{"formula": "AlB2-type manganese diboride", "sg": "P6/mmm", "xc": "r2SCAN", "density ρ [g/cc]": 5.37, "energy above the convex hull of competing phases [meV per atom]": -1, "crystal binding energy relative to isolated atoms [eV atom⁻¹]": 5.52, "density of states at the Fermi energy [per eV per atom]": 0.08, "expt.": "density 5.34 g/cm³ (hexagonal, theoretical density)"}
{"formula": "IrTh6S4", "sg": "Cmcm", "xc": "r2SCAN", "width of the photon-energy range with indefinite permittivity [eV]": 0.00, "chroma C*": 17, "L* colour parameter": 79, "color coordinate a*": 2, "b* component in CIE L*a*b* color space": 17, "minimum principal-axis plasma energy ħω_p,min [eV]": 1.88}
{"formula": "SbSiTe3", "sg": "P-31m", "xc": "HSE06+D3", "calculated bandgap [eV]": 0.51, "expt.": "SbSiTe3 (R-3): band gap 0.6 eV (powder, optical absorption edge)"}
{"formula": "Ti2OBr6", "sg": "Pa-3", "xc": "HSE06+D3", "remark": "relaxed again to an a axis 12% shorter than its try's", "position of the strongest Raman peak (HSE06) [1/cm]": 79, "HSE06-calculated scattering efficiency S of the strongest Raman band above 50 cm⁻¹ [10⁻⁹ per cm and steradian]": 569.0, "sum of HSE06 scattering efficiencies of all Raman peaks above 50 cm⁻¹ excluding longitudinal optical phonons [10⁻⁹ per cm and steradian]": 1441.3, "HSE06 area fraction of the strongest peak in the Raman spectrum [%]": 39, "highest zone-centre vibrational wavenumber from HSE06, excluding the LO shift [1/cm]": 839}
{"formula": "CuCsSiTe3", "sg": "C2221", "xc": "r2SCAN+rVV10", "E_form [eV atom⁻¹]": -0.47}
{"formula": "Al6PbP6Se2S24", "sg": "P1", "xc": "r2SCAN+rVV10", "E_form [eV atom⁻¹]": -0.64}
{"formula": "Y5Si3N9", "sg": "Cmce", "xc": "r2SCAN with independent particles and HSE06's gap, at 589 nm", "birefringence Δn at 589 nm for a photon energy below the direct gap": 0.079, "index of refraction at λ = 589 nm (if hν is below the direct bandgap)": 2.52}
{"formula": "Ni2MgBaO6", "sg": "R-3", "xc": "HSE06", "calculated minimum vertical gap between the valence and conduction bands [eV]": 3.25}
{"formula": "ordered AgCd0.75Zn0.25", "sg": "P4/mmm", "case": "start: r²SCAN", "xc": "G0W0@r2SCAN", "excited-electron lifetime at 2 eV from one-shot GW [fs]": 18.7, "inelastic mean free path (IMFP) of 2 eV electrons from G₀W₀ [nm]": 24.0, "G0W0 hole lifetime at 2 eV [fs]": 13.2, "inelastic scattering length of holes at 2 eV in the G0W0 approximation [nm]": 17.0, "inelastic mean free path (IMFP) of 5 eV electrons from G₀W₀ [nm]": 4.8}
{"formula": "LiO2 (lithium superoxide)", "sg": "Cccm", "xc": "r2SCAN", "highest magnetic moment on any atom [μB]": 0.30, "magnetization [T]": 0.00}
{"formula": "Co5B16 (100) surface", "sg": "Pmma", "case": "spin polarisation off", "xc": "r2SCAN", "surface energy per unit area [J/m²]": 2.29}
{"formula": "MgHfGa2", "sg": "P4/mmm", "xc": "r2SCAN", "electrical resistivity at 300 K [micro-ohm cm]": 10.4}
{"formula": "Zn2MgAs2", "sg": "P-3m1", "xc": "r2SCAN", "E_form [eV atom⁻¹]": -0.43}
{"formula": "Be2ZnS3", "sg": "Imm2", "xc": "HSE06", "E_form [eV atom⁻¹]": -1.10}
{"formula": "Na2PtIn", "sg": "P63/mmc", "xc": "r2SCAN", "calculated bandgap [eV]": 0.00}
{"formula": "Ag2Ni4MnFePd2(PO4)6", "sg": "C2", "xc": "r2SCAN+U", "remark": "the magnetic order is undecided", "highest magnetic moment on any atom [μB]": 4.29, "magnetization [T]": 0.03, "min(E_non-FM) − E_FM [meV per magnetic atom]": -1.8}